DFT results

[HSE06] ClHg₂P₃ (space group #15): net spin moment = 0.00 μ_B/atom
[r²SCAN] UO2(SO4) (space group P42/m): volume = 15.9 Å^3/atom [expt.: UO2(SO4) (P21/c): volume 15.08 Å³/atom (diffraction)]